First-principles data

* WTe2, sheet, +1.6% uniaxial strain in its plane, at right angles to a shortest lattice vector, other dimensions held: HSE06@PBE calculated VBM–CBM gap 1.55 eV
* Cs2Pb2Cl3Br3 [Cm], +1.6% (100) biaxial strain: HSE06@PBE calculated VBM–CBM gap 2.30 eV; vs lab value: unstrained CsPbBr1.5Cl1.5 (alloy, Pnma): band gap 2.6 eV (diffuse reflectance)
* inverse spinel magnesium gallate [Imma]: HSE06@PBE calculated VBM–CBM gap 4.39 eV
* Sn3Ge8C [Pm]: PBE+D3 calculated VBM–CBM gap 0.00 eV